Simulation summary

Compound; Symmetry; System; Functional; Remark; Result; experiment
KLi6BiO6; R-3m; neutral O vacancy, 28-atom cell; DFT-r2SCAN; -; "calculated widest gap near the Fermi level 1.216 eV; calculated gap between filled and empty levels 1.216 eV"; -
LaMnF5; C2/c; Ca substituting for La, 1 in 4; DFT-r2SCAN; not the ground state; "calculated widest gap near the Fermi level 2.913 eV; calculated gap between filled and empty levels 0.000 eV"; -
Bi1 O6 Sn2 Ta1; R3; aluminum at the tin position (site 2 of 2), site fraction 1/8; DFT-HSE06; -; "calculated widest gap near the Fermi level 2.637 eV; calculated gap between filled and empty levels 0.000 eV"; -
Ac1 Na2 Se4 Y1; P2/m; neutral selenium monovacancy (next to 2 Ac, 3 Na and 1 Y), supercell size: 32 atoms; DFT-HSE06; -; "calculated widest gap near the Fermi level 1.993 eV; calculated gap between filled and empty levels 0.563 eV; net spin moment of the cell 0.000 μB; largest spin moment on one atom 0.102 μB"; -
Br6 Ga1 Rb1; P1; tellurium at the bromine position (site 3 of 6), site fraction 1/18; DD-r2SCANH; doubtful; "calculated widest gap near the Fermi level 3.038 eV; calculated gap between filled and empty levels 3.038 eV"; -
Sr3Ga2As4; C2/c; neutral Ga interstitial, 36-atom cell; DFT-HSE06; -; "calculated widest gap near the Fermi level 0.851 eV; calculated gap between filled and empty levels 0.000 eV"; -
S3 Ti1; P21/m; iridium at the sulfur position (site 2 of 3), site fraction 1/24; HSEsol; doubtful; calculated widest gap near the Fermi level 0.793 eV; undoped S3 Ti1 (P21/m): band gap 1.3 eV
Cu2 S3 Si1; Cm; -; DFT-HSE06; -; "calculated widest gap near the Fermi level 2.411 eV; calculated gap between filled and empty levels 2.411 eV"; Cu2 S3 Si1 (phase not stated): band gap 2.56 eV
Hf2 S5 Se1 Sn1; P3m1; tellurium at the selenium position, site fraction 1/4; M06-2X; -; "calculated widest gap near the Fermi level 3.184 eV; calculated gap between filled and empty levels 3.184 eV"; -
RbCrCl3; P-1; neutral Cl interstitial, 30-atom cell; HISS; "not the ground state; doubtful"; "calculated widest gap near the Fermi level 2.808 eV; calculated gap between filled and empty levels 2.808 eV"; -
ε-InSe; -; silver at the indium position (site 1 of 2), site fraction 1/16; DD-PBE0; doubtful; calculated widest gap near the Fermi level 0.457 eV; undoped InSe (P-6m2): band gap 1.31 eV (4 K, near-band-edge photoluminescence peak)
alpha-SnS; Pnma; C substituting for S, 1 in 16; DFT-HSE06; -; "calculated widest gap near the Fermi level 0.975 eV; calculated gap between filled and empty levels 0.000 eV"; undoped SnS (orthorhombic, Pnma): band gap 1.08 eV
Nb3 Ni5 Sb5; C2; -; DD-r2SCANH; -; "calculated widest gap near the Fermi level 0.691 eV; calculated gap between filled and empty levels 0.691 eV"; -
Ga1 In2 P3; Cm; -; DFT (LDA); -; "calculated widest gap near the Fermi level 0.513 eV; calculated gap between filled and empty levels 0.513 eV"; -
Mg3MnO4; Cmmm; neutral Mn vacancy, 32-atom cell; DFT-PBEsol; doubtful; calculated widest gap near the Fermi level 0.687 eV; -
Rb2 S1 Sb2 Se3; P1; potassium at the rubidium position (next to 1 S and 5 Se), site fraction 1/8; MN12-SX; -; "calculated widest gap near the Fermi level 1.895 eV; calculated gap between filled and empty levels 1.895 eV"; -